First-principles data

Crystal & Symmetry & Case & experiment & Method & Result \\
\hline
rock-salt lanthanum arsenide & Fm-3m, No. 225 & (110) in-plane biaxial strain of -0.5% & - & GGA-PBE & calculated VBM–CBM gap 0.00 eV \\
willemite-II silicon nitride & - & (001) in-plane biaxial strain of +1% & unstrained Si3N4 (P63/m): volume 10.40 Å³/atom (295 K, diffraction) & DFT-LDA & mean atomic volume 9.5 Å³ per atom \\